Simulation summary

Formula; Space group; Case; Method; Remark; Result; measured
Ce1 Cu1 O1 Te1(100); P4/nmm; 4.0 Å film; PBEsol+SOC; -; net magnetization 0.2 μB/atom; -
BaRhGe3; I4mm; -; HSE06 hybrid DFT; -; density of states within about 0.2 eV of the Fermi energy 0.316 states/eV per atom; -
La3Ru2Cu4; C2/m; (010) surface, 6.3 Å film; r2SCAN meta-GGA; -; "mean distance to the closest neighbouring atom 2.471 Å; slab thickness between the outermost nuclei 4.367 Å; shortest interatomic contact 2.277 Å"; -
LaFe5Al7; C2; Ru substituting for Fe (next to 7 Al and 3 Fe), 1 in 10; DFT (PBEsol); -; "cell parameter a 10.05 Å; b-axis length 8.697 Å; lattice parameter c 5.012 Å; average bond length at the dopant site (10 nearest neighbors) 2.597 Å; relative change in volume per atom 1.263 %"; -
orthorhombic CuGeO3; Pmma; Bi substituting for Ge, 25% Bi; DFT-LDA; "not the ground state; doubtful"; "total magnetization of the cell 0.000 μ_B; max. atomic spin moment m_s 0.000 μ_B"; -
Ba2Pd3Ga4Sn; C222; -; HSE06 hybrid DFT; -; density of states within about 0.4 eV of the Fermi energy 0.454 states/eV per atom; -
Ag2 Al1; P4/nmm; Ag-site Cu (Cu_Ag) (next to 12 Ag), 1 in 16; MACE-MPA-0 (machine-learned potential); -; substitution energy E_sub 0.4 eV; -
In5 P3 Sb2; C2; -; r2SCAN+D3(BJ); -; orientationally averaged effective hole mass (harmonic average) 0.095 m0; -
vanadium monosulfide(110); Pnma; 8.3 Å film; vdW-DF-cx; doubtful: it includes the strain energy of another functional's geometry; specific surface energy 1.9 J/m^2; -
Au3 Bi3 In4; P3m1; Au-site Zn (Zn_Au) (next to 3 Au and 4 In), 1 in 9; r2SCAN+D3(BJ)-ATM; -; density of states within about 0.4 eV of the Fermi energy 0.374 states/eV per atom; -
Ag7 Au3; P-1; Au-site Ni (Ni_Au) (next to 10 Ag and 2 Au), 1 in 9; GAM; doubtful: it includes the strain energy of another functional's geometry; substitution energy E_sub 0.9 eV; -
TiNb4Ge3; I4/mcm; (101) surface, 11.2 Å film; HSE06 hybrid DFT; -; calculated VBM–CBM gap 0.0 eV; -
MgBeZn2Te4; P3m1; Al substituting for Zn (site 1 of 2), 1 in 8; DD-RSH-CAM; doubtful; "total magnetization of the cell 0.000 μ_B; max. atomic spin moment m_s 0.000 μ_B"; -
Ca2ZnGa7; P-4m2; neutral Zn-on-Ga antisite (site 1 of 5), 30-atom cell, from the pure elements; DFT (PBEsol); -; formation enthalpy 0.0 eV; -
Al1 Ga7 Se4 Te4; P3m1; neutral Se-on-Ga antisite defect (Se_Ga) (site 6 of 7), 48-atom cell; HISS; -; "calculated largest gap near E_F 0.571 eV; calculated energy gap between occupied and unoccupied states 0.571 eV; total magnetization of the cell 1 μ_B; max. atomic spin moment m_s 0.200 μ_B"; -
L12 TiCo3; -; -; DFT (PBEsol); doubtful: the k-mesh, or the interpolation on it, may be too coarse; cell parameter a 3.548 Å; a = 3.571 Å (diffraction)
Au2 Cu1 Ta3 Zn6; Cmmm; -; DFT (PBEsol); -; bulk modulus B_0 157 GPa; -
Cd1 Cl2 S1 Sn1; Cmcm; -; rVV10; without LO-TO splitting; ω_max(Γ) 318 cm⁻¹; -
Br2 Cl1 Rb1; P-1; Br-site I (I_Br) (4-fold site), 1 in 12; SG4; -; substitution energy E_sub -0.1 eV; -
Co1 Cu1 Mo2 Ni4; P4/mmm; -; DFT (PBEsol); -; "density of states within about 0.4 eV of the Fermi energy 1.435 states/eV per atom; spin polarization near E_F 16.85 %; max. atomic spin moment m_s 0.845 μ_B"; -
Heusler ZrCu2In(110); -; 9.0 Å film; r2SCAN meta-GGA; -; density of states within about 0.2 eV of the Fermi energy 0.471 states/eV per atom; -
As1 Cl1 Co2 O4; P21/m; As-site Ge (Ge_As), 1 in 4; r2SCAN+rVV10; -; "total magnetization of the cell 25 μ_B; max. atomic spin moment m_s 2.715 μ_B"; -
Ag1 Al1 Mo5 Ru1; Pmm2; Al-site Cd (Cd_Al), 1 in 4; r2SCAN meta-GGA; -; density of states within about 0.4 eV of the Fermi energy 0.596 states/eV per atom; -
Cu2 Li1 S4 Ta1; P-42m; -; HSE06 hybrid DFT; -; formation enthalpy -0.9 eV per atom; -
Fe1 O2 Pt1; -; thin film exposing the (11-20) face, about 8 Å thick (on the ordered crystal's own axes); HSE06 hybrid DFT; doubtful; work function 4.2 eV; -
tantalum digermanide; P3212; Ge-site Bi (Bi_Ge), 1 in 18; optB86b-vdW; doubtful: it includes the strain energy of another functional's geometry; substitution energy E_sub 2.1 eV; -
Fr2Zn2Te3; C2/m; -; PET-MAD-S 1.6 (machine-learned potential); -; bulk modulus B_0 18 GPa; -
Al3 Ga1 Rh4; P4/mmm; Rh-site Au (Au_Rh), 1 in 16; PET-OMAD-S (machine-learned potential); -; substitution energy E_sub 1.9 eV; -
C2 Mo1 Ta1; P3; Ta-site Nb (Nb_Ta) (site 1 of 3), 1 in 9; MS-B86bl; doubtful: it includes the strain energy of another functional's geometry; substitution energy E_sub 0.1 eV; -
Co3 O6 Rb1(010); C2/m; 8.4 Å film; PET-OMat-S (machine-learned potential); -; specific surface energy 0.9 J/m^2; -
Bi1 Mn1 O4(110); I41/amd; 5.1 Å film; HISS; -; EA 5.2 eV; -
CdSbO3; R3; neutral Cd vacancy (site 2 of 2), 30-atom cell; HSEsol; -; "calculated largest gap near E_F 0.662 eV; calculated energy gap between occupied and unoccupied states 0.000 eV"; -